Calculated properties

r2SCAN+rVV10 gives hexagonal copper monosulfide a formation energy of -0.28 eV/atom. Measurements on it find a formation enthalpy of -53 kJ/mol (hexagonal).
HSE06 gives ZrGeTe3 in Pnma a computed least direct gap of 0.42 eV.
r²SCAN gives CePd4Al8 in I4/mmm a size of the spin polarisation at Fermi level of 1 %.
r²SCAN predicts that In4Ni2Sc3 in P-6 has a density of 6.84 g/cm³, an energy above competing phases of -35 meV/atom, a cohesive energy of 3.98 eV/atom and a states at Fermi level of 0.26 per eV per atom.
HSE06 predicts that Rb2SrGe4 in R3m has a computed band gap of 1.51 eV.
r²SCAN predicts that As2AuLa in Fmm2 has a density of 8.90 g/cm³, an energy above competing phases of 20 meV/atom, a cohesive energy of 4.19 eV/atom and a states at Fermi level of 0.18 per eV per atom.
HSE06 gives thorium nitride fluoride in Pmmn a volume of 16.2 Å³/atom.
r2SCAN+rVV10 predicts that Cs2P4S11 in P1 has a density of 2.75 g/cm³, an energy above competing phases of 12 meV/atom and a cohesive energy of 3.49 eV/atom.
r²SCAN gives NaTmO2 in R-3m a volume of 13.1 Å³/atom.
HSE06 gives CuKLi2S2 in I4mm a computed band gap of 3.83 eV.
r²SCAN predicts that MgZrO3 in R-3 has a magnetic moment of 0.00 μB/atom.
r2SCAN+U gives CaFeO2 in P-421m a computed least direct gap of 2.38 eV.
PBE gives Co2Fe3Si3 in P63/mcm a formation energy of -0.42 eV/atom.
r²SCAN gives Ni3Ta in I4/mmm (no spin) a volume of 12.0 Å³/atom. Experiment gives Ni3Ta (Pmmn) a volume of 12.22 Å³/atom (diffraction).
r2SCANh predicts that CaCo4O5 in Pbcn has a computed band gap of 1.84 eV.
r²SCAN predicts that CaLu4Au5 in Cmcm has a formation energy of -0.90 eV/atom.
r²SCAN gives Ac2Al3La in P63/mmc a volume of 29.9 Å³/atom.
r²SCAN predicts that N2PbSi in I-42d has a density of 8.05 g/cm³, an energy above competing phases of 316 meV/atom and a cohesive energy of 4.70 eV/atom.
optB86b-vdW predicts that BiFO2Pb in P4/nmm has a formation energy of -1.55 eV/atom.
r²SCAN gives Ca2La6O9 in P-3m1 a magnetic moment of 0.00 μB/atom.
r²SCAN predicts that AgCu2LiSe2 in P4mm has a magnetic moment of 0.00 μB/atom.
r²SCAN gives Ru4Al3B2 in P4/mmm a computed band gap of 0.00 eV.
r²SCAN predicts that Eu2ZnH4I2 in C2 has a volume of 21.5 Å³/atom.
PBEsol, harmonic predicts that BiLi5S4 in R-3m has a lowest optical phonon at Γ (negative if imaginary) by PBEsol of 20 cm⁻¹, a highest phonon at Γ without the LO shift by PBEsol of 450 cm⁻¹, a lowest phonon among the waves that double the cell (negative if imaginary) by PBEsol of 12 cm⁻¹, a most imaginary phonon (negative, or 0 if there is none) by PBEsol of 0 cm⁻¹, a top of the phonon spectrum by PBEsol of 499 cm⁻¹ and a mean phonon frequency by PBEsol of 259 cm⁻¹.